DFT results

TlGaSeTe (R3m), isolated sheet, 1 layer by HSEsol -> calculated electronic band gap 1.9 eV
ordered Pt2Ge0.5Si0.5 (C2/m), neutral platinum antisite on the germanium site (Pt_{Ge}), 24-atom cell by GGA-PBEsol -> average DOS within approximately ±0.4 eV of the Fermi level 0.390 states/eV per atom
corundum-type gallium sesquioxide, (0001) facet, 9.0 Å film by LDA -> IP 7.2 eV
NiZnS4 (P21/c), (010) surface, 11.4 Å film by GGA-PBEsol -> calculated electronic band gap 0.0 eV
manganese thiophosphate (C2/m), isolated sheet, 1 layer by HSE (remark: not the ground state) -> net magnetization 1.0 μ_B/atom
defect chalcopyrite CdAl2Se4 (I-4), neutral Cd interstitial, 35-atom cell, from the pure elements by optB86b-vdW (remark: doubtful: it includes the strain energy of another functional's geometry) -> energy of formation 2.9 eV
VPt3 (Pm-3m), (111) facet, 13.6 Å film by GGA-PBE -> calculated electronic band gap 0.0 eV
Li3Ga2 (R-3m) by MS2 -> calculated electronic band gap 0.0 eV
Ge3Si3N8 (R-3m) by r²SCAN (remark: doubtful: it includes the strain energy of another functional's geometry) -> ΔHf -0.6 eV per atom
YBi3Se4 (Pm-3m) by MACE-MPA-0 (machine-learned potential) -> ΔHf -0.5 eV per atom
yttrium sesquioxide (R-3c) by PET-OMat-S (machine-learned potential) -> V/N 15 Å³ per atom; vs lab value: Y2O3 (Ia-3): volume 14.81 Å³/atom (diffraction)
ordered Ta0.5Nb0.5C (R-3m), (11-20) facet, 9.4 Å film by r²SCAN (remark: doubtful) -> average DOS within approximately ±0.2 eV of the Fermi level 0.335 states/eV per atom
tetragonal BiOI (P4/nmm), sheet, 2 layers by PET-MAD-S 1.6+D3(BJ) (machine-learned potential) -> cleaving energy 0.3 J/m^2
InGaZnO4 (R3m), (11-20) surface, 5.0 Å film by GGA-PBEsol -> IP 5.9 eV
InGaSe2, sheet by HSE (remark: doubtful) -> electron affinity (EA) 4.0 eV
B1 magnesium monosulfide, neutral lithium interstitial (Li_{i}), 32-atom cell, S-rich by GGA-PBE (remark: doubtful) -> energy of formation 1.8 eV